Computed values

At the HSE06@PBE level, SbPbAsO6 [P312] shows a computed Eg of 3.45 eV. At the HSE06@PBE level, the (0 1 0) surface of hafnium zirconium sulfide HfZrS₄ [P2₁/c] (film 6.3 angstroms in thickness) shows a computed Eg of 3.28 eV. At the DFT-PBE level, the (100) surface of Fe2Co5 [C2/m] (3.9 Å film) shows a computed Eg of 0.00 eV. Experimentally, GaS (hexagonal layered, P63/mmc) has an optical gap of 3.02 eV (few layers, film, 2 layers, UV-visible absorption spectroscopy). According to HSE06@PBE, a two-dimensional crystal of gallium sulfide GaS [P6̄m2] (3 ML) has a computed Eg of 2.56 eV. At the HSE06@PBE level, the hafnium tin oxide HfSnO₄ [Cmmm] shows a computed Eg of 4.18 eV. According to revPBE+D3(BJ), the (1 1 0) surface of silver selenide AgSe [F4̄3m] (film 6.3 angstroms in thickness) has a computed Eg of 0.00 eV. At the MS2 level, a (111) surface slab of calcium fluoride CaF₂ (thickness ≈ 9 Å, Br substituted for the outermost F) shows a computed Eg of 4.65 eV. In the lab, LiInTe2 (I-42d) shows a band gap of 1.5 eV (tetragonal, direct). According to DFT-HSE06, chalcopyrite LiInTe2 [I-42d] has a computed Eg of 2.34 eV. At the PBE0@PBE level, the (10-10) surface of YF3 [P-3m1] (17.0 Å film) shows a computed Eg of 10.20 eV. In experiments on bulk AlN (phase not stated), the band gap is 6.2 eV (extrapolated to 0 K, Varshni fit). According to DFT-PBE, the (0 0 1) surface of rock-salt AlN (film 4.0 angstroms in thickness) has a computed Eg of 3.00 eV. According to WC, the (11-20) surface of FeMnSSe [R3m] (3.5 Å film) has a computed Eg of 0.00 eV. According to HSE06@PBE, SnGe2SeTe2 [Cm] has a computed Eg of 0.49 eV. Experimentally, CdTe (F-43m) has a band gap of 1.5 eV (single crystal, 300 K, photoacoustic absorption edge). At the DFT-PBEsol level, cubic CdTe shows a computed Eg of 0.62 eV. In the lab, MgSnO3 (phase not stated) shows an optical gap of 3.38 eV (film, direct allowed, spray-deposited from 1:1 Mg:Sn solution, annealed at 500 C, Tauc plot). According to DFT-PBEsol, ilmenite-type MgSnO₃ [R3̄] has a computed Eg of 2.50 eV. As measured, S1 Si1 Zr1 (P4/nmm) has a band gap of 0 eV (tetragonal layered, metallic, no gap). At the DFT-HSE06 level, S1 Si1 Zr1 [P4/nmm] shows a computed Eg of 0.00 eV. Measurements on MgTiO3 (R-3) find a band gap of 3.7 eV (298 K). According to PBE0, geikielite (MgTiO₃) [R3̄] has a computed Eg of 6.05 eV.